CdZnSe2 (P3m1), +0.5% uniaxial strain along [0001] by PBEsol → conduction-band effective mass 0.07 m_e
InAlSb2 (P-4m2), +0.8% uniaxial strain along [001] by PBE+D4 → orientationally averaged effective hole mass (harmonic average) 0.083 m_e, energy relative to the unstrained structure 0.278 meV atom⁻¹, σ (uniaxial, tension positive) 0.350 GPa
K2AgSbCl6 (Fm-3m) by PET-OMat-S (machine-learned potential) → wavenumber of the lowest-lying optical phonon at the Brillouin zone centre (negative if imaginary) -58.98 1/cm
InSe (indium monoselenide), 2D sheet by PBE → CBM depth below vacuum 3.79 eV
rhombohedral CsNaCl₂ (R3̄m), +3% (0001) biaxial strain by PBE → volume 33.5 Å3/atom
moissanite-6H (silicon carbide), input structure in space group P63mc by MEAM (force field) → energy relative to the R3m phase -0.70 meV atom⁻¹
NiPd (R-3m) by PBE → volume 13.3 Å3/atom
PtSi2C2Sn (Imm2), -1% uniaxial strain along [100] by PBE → energy relative to the unstrained structure 1.316 meV atom⁻¹, σ (uniaxial, tension positive) -2.960 GPa
rhombohedral Mg₂HfGeO₆ (R3) by MACE-MPA-0 (machine-learned potential) → elastic stiffness constant C44 68.26 GPa, ν (Hill average) 0.266, vL (polycrystal) 6.412 km s⁻¹, transverse acoustic velocity vT in polycrystalline form 3.618 km s⁻¹, θD from the mean sound velocity 540.8 K
PbMgSSe (R3m) by PET-OMat-S (machine-learned potential) → volume 28.3 Å3/atom
orthorhombic ZnBi (Pbca), +4.5% equibiaxial strain in (001), other strain components zero by LDA → D(E) averaged from about 0.4 eV below to about 0.4 eV above EF 0.163 states/eV per atom, energy relative to the unstrained structure 34.59 meV atom⁻¹, mean biaxial stress (tension positive) 4.282 GPa
triclinic ScGa₂Al₂N₅ (P1) by HSE06 → computed E_gap 3.22 eV
monoclinic Li₃Co₂NbO₆ (C2/m) by MACE-MPA-0 (machine-learned potential) (remark: without LO-TO splitting) → highest phonon wavenumber at q = 0 (without LO–TO splitting) 623 1/cm
CsCl-type MgPd by PBEsol → volume 15.5 Å3/atom [expt.: volume = 15.19 Å³/atom (diffraction)]
rhombohedral Ga₅PAs₄ (R3m), -1% (0001) biaxial strain by GFN1-xTB (tight binding) → volume 23.4 Å3/atom
hexagonal MnTe (manganese telluride) (P6₃/mmc) by LDA → volume 18.5 Å3/atom [expt.: MnTe (Fm-3m): volume = 26.73 Å³/atom (diffraction)]